Nd7VO4Se8 (Pbam): calculated and measured properties

Volume
- calculated, r²SCAN: 22.92 Å³/atom
- lab: 22.28 Å³/atom (diffraction)